How well do first-principles methods describe C16H28CuN2O2 (C2/c)?

### Volume
| source | value | notes |
|---|---|---|
| r2SCAN+D3(BJ) | 8.59 Å³/atom | calculated |
| r2SCAN+D4 | 8.693 Å³/atom | calculated |
| rVV10 | 8.586 Å³/atom | calculated |
| HSE06+D3 | 8.672 Å³/atom | calculated |
| experiment | 9.14 Å³/atom | 173 K, diffraction |